LaNi9Si4 (I4/mcm): calculated and measured properties

Band gap
- calculated, r²SCAN: 0.00 eV
- calculated, GGA-PBEsol: 0.00 eV
- experiment: 0 eV (a metal, no gap)

Lattice constant c
- calculated, GGA-PBE: 11.44 Å
- experiment: 11.462 Å (tetragonal ordered variant of NaZn13 type, x-ray diffraction)

Debye temperature
- calculated, r²SCAN: 442 K
- experiment: 400 K (tetragonal ordered variant of NaZn13 type, calorimetric, relaxation calorimetry)